Simulation summary

[PBE0@PBE] SnSiO₄ [P2₁2₁2, No. 18], (010) facet, 7.4 Å thick film: calculated energy gap = 4.21 eV
[WC] LaBO₃, thin (010)-oriented layer, ~8 Å thick, outermost O replaced by S: calculated energy gap = 2.02 eV
[DFT-PBEsol] NiZnSn₂ [P-3m1, No. 164]: calculated energy gap = 0.00 eV
[PW91] Pb₃Sn₂SeSTe₃ [C2, No. 5]: calculated energy gap = 0.00 eV
[DFT-PBEsol] InGa₄P₅ [R3m, No. 160], (11-20) facet, 5.9 Å thick film: calculated energy gap = 0.39 eV
[RPBE] B1 CaSe, (001) facet, 14.9 Å thick film: calculated energy gap = 2.44 eV; vs measured: bulk CaSe (NaCl structure, Fm-3m): band gap = 3.85 eV (2 K, indirect, X-Gamma)
[LDA (VWN)] L12 CoPd₃, (111) facet, 4.5 Å thick film: calculated energy gap = 0.00 eV
[revPBE+D3] Bi3SbTe6 [Pm], sheet, 1 layer: calculated energy gap = 1.03 eV
[PBE+D3(BJ)] TiSnS₄ [C2/m, No. 12], ultrathin sheet, thickness of 2 layers: calculated energy gap = 0.00 eV
[optB88-vdW] PdIn2 [I4/mmm], (010) surface, 3.7 Å film: calculated energy gap = 0.00 eV
[GLLB-SC] beta-Si₃N₄, (0001) facet, 4.4 Å thick film: calculated energy gap = 3.28 eV; vs measured: bulk Si3N4 (amorphous): band gap = 5.0 eV (stoichiometric)
[DFT-r2SCAN] LiScS₂ [P-6m2, No. 187]: calculated energy gap = 1.27 eV
[HSEsol] In2SbGa6Al3P12 [C2]: calculated energy gap = 0.29 eV
[PBE+D3(BJ)+SOC] 2H-GaP, (10-10) facet, 13.4 Å thick film: calculated energy gap = 1.40 eV; vs measured: GaP (wurtzite, P63mc): band gap = 2.13 eV (nanostructure, 4 K)
[HSE06@PBE] Li₂GaAlO₄ [C2/m, No. 12], (010) facet, 7.1 Å thick film: calculated energy gap = 4.34 eV
[DFT-PBEsol] In₂GaAs₃ [I-4m2, No. 119], (100) facet, 8.4 Å thick film: calculated energy gap = 0.84 eV
[DFT-PBEsol] PbCdSe₂ [Pmn2₁, No. 31], (100) facet, 8.1 Å thick film: calculated energy gap = 1.19 eV
[DFT-r2SCAN] MoReS₄ [Pmmn, No. 59]: calculated energy gap = 0.00 eV
[DFT-PBEsol] PdNi5 [P2/m], (001) surface, 18.3 Å film: calculated energy gap = 0.00 eV
[r2SCAN+D3(BJ)] Mg₂SnSiN₄ [I-4, No. 82], (100) facet, 11.8 Å thick film: calculated energy gap = 0.23 eV
[DFT-PBE] anti-ThCr2Si2-type La₂BiO₂, (101) facet, 3.9 Å thick film: calculated energy gap = 0.00 eV
[DFT-PBE] HfO₂ [Pca2₁, No. 29], (100) facet, 7.8 Å thick film: calculated energy gap = 4.09 eV; vs measured: bulk HfO2 (monoclinic, P21/c): band gap = 5.7 eV
[DFT-HSE06] beta-HgS [F-43m, No. 216], (110) facet, 10.4 Å thick film: calculated energy gap = 1.37 eV; vs measured: HgS (F-43m): optical gap = 0.54 eV (film, absorption edge from transmission and reflection)
[HSE06@PBE] baddeleyite (ZrO₂), (001) facet, 10.4 Å thick film: calculated energy gap = 5.44 eV; vs measured: bulk ZrO2 (P21/c): band gap = 5.5 eV